Compound & Symmetry & Case & expt. & Method & Result \\
\hline
TiPtTe₄ & P2/m, No. 10 & P = 1.5 GPa & - & r2SCAN+D3(BJ) & lattice constant a 5.893 Å; lattice constant b 3.919 Å; lattice constant c 6.718 Å; density 8.064 g/cm³; mean distance to the nearest neighbour 2.710 Å \\
Zr₂TiS₄Se₂ & P3m1, No. 156 & uniaxial [112̄0] strain of +3% & - & HSE06+D3 & lattice constant a 3.629 Å; lattice constant c 18.06 Å; density 4.091 g/cm³; mean distance to the nearest neighbour 2.530 Å; shortest distance from Se to its first shell of neighbours 2.653 Å; longest distance from Se to its first shell of neighbours 2.685 Å \\
TiCo6Ge6 & P6/mmm & -2.25% uniaxial strain along [0001] & - & r²SCAN & lattice constant a 5.024 Å; lattice constant c 7.431 Å; density 8.559 g/cm³; mean distance to the nearest neighbour 2.382 Å; shortest distance from Ti to its first shell of neighbours 2.479 Å; longest distance from Ti to its first shell of neighbours 3.121 Å \\
C₁₄H₁₄N₄O₆ & P1̄, No. 2 & P = 3 GPa & C14H14N4O6 (P-1): a = 3.671, b = 7.603, c = 12.478 Å (single crystal, 100 K, single-crystal X-ray diffraction, on the paper's own axes) & r2SCAN+D3(BJ) & lattice constant a 3.390 Å; lattice constant b 7.252 Å; lattice constant c 12.18 Å; density 1.882 g/cm³; mean distance to the nearest neighbour 1.131 Å; shortest distance from H to its first shell of neighbours 1.017 Å \\
spinel cadmium indate & Fd3̄m, No. 227 & - & a = 9.167 Å (spinel), density 6.92 g/cm³ (spinel, powder) & HSE & lattice constant a 9.210 Å; density 6.904 g/cm³; mean distance to the nearest neighbour 2.189 Å; shortest distance from O to its first shell of neighbours 2.186 Å; longest distance from O to its first shell of neighbours 2.209 Å \\
CuGaSnSe₄ & I4̄, No. 82 & +1% (001) biaxial strain & unstrained CuGaSnSe4 (tetragonal): density 5.49 g/cm³ (directly measured) & HSE & lattice constant a 5.712 Å; lattice constant c 11.02 Å; density 5.246 g/cm³; mean distance to the nearest neighbour 2.453 Å; shortest distance from Cu to its first shell of neighbours 2.466 Å; longest distance from Cu to its first shell of neighbours 2.466 Å \\
BaSrTiS4 & P21/m & - & - & HSE & lattice constant a 6.873 Å; lattice constant b 6.786 Å; lattice constant c 8.641 Å; density 3.480 g/cm³; mean distance to the nearest neighbour 2.480 Å; β of the conventional cell 108.2 ° \\
VPd₂ & Immm, No. 71 & -1% (010) biaxial strain & VPd2 (Immm): a = 2.75, b = 3.751, c = 8.25 Å (diffraction, on the paper's own axes) & r²SCAN & lattice constant a 2.693 Å; lattice constant b 3.823 Å; lattice constant c 8.173 Å; density 10.41 g/cm³; mean distance to the nearest neighbour 2.677 Å; shortest distance from Pd to its first shell of neighbours 2.669 Å \\